DFT results

According to r²SCAN, CdZn5STe3Se2 (Cm, No. 8) has an average volume per atom of 26 Å3/atom.
According to HSE, K2MgSiS4 (I-42m, No. 121) has an average volume per atom of 24 Å3/atom.
According to MS1, Mg3ZnO4 (Cmmm) has an average volume per atom of 9 Å3/atom.
According to LDA, NaLiZnO2 (P3m1, No. 156) has an average volume per atom of 10 Å3/atom.
At the HISS level, Ba2EuCaMg2 (I4/mmm) (remark: not the ground state) shows an average volume per atom of 45 Å3/atom.
According to SevenNet-l3i5 (machine-learned potential), LiInSe2 (lithium indium diselenide) (I41/amd, No. 141) has an average volume per atom of 23 Å3/atom.
According to PET-MAD-S 1.6 (machine-learned potential), In5NP4 (Imm2, No. 44) has an average volume per atom of 23 Å3/atom.
According to OFR2, LiY2AuO2Te2 (P-4m2) has an average volume per atom of 19 Å3/atom.
At the HSE level, Sr2CuO3 (distrontium cuprate) (Immm, No. 71) ((001) plane strained biaxially by +2.4%) shows an average volume per atom of 15 Å3/atom. In experiments on unstrained Sr2CuO3 (Immm), the volume is 14.54 Å³/atom (diffraction).
At the B1WC level, InAuI2 (C2/m, No. 12) shows an average volume per atom of 38 Å3/atom.
According to GGA-PBEsol, Ag2ZrSeTe2 (Cmc21, No. 36) has an average volume per atom of 25 Å3/atom.
According to r²SCAN, Cs2AgTaSe4 (Fddd) has an average volume per atom of 36 Å3/atom.